Simulation summary

In the lab, AlHf (Cmcm) shows a formation enthalpy of -79.79 kJ/mol, or -0.4135 eV/atom (direct synthesis calorimetry). We ran DFT (r2SCAN) on AlHf [P4/mmm, #123] and found that its formation energy is -0.39 eV/atom.
We ran DFT (r2SCAN) on Al4Co3Fe [P4/mmm, #123] and found that its formation energy is -0.44 eV/atom.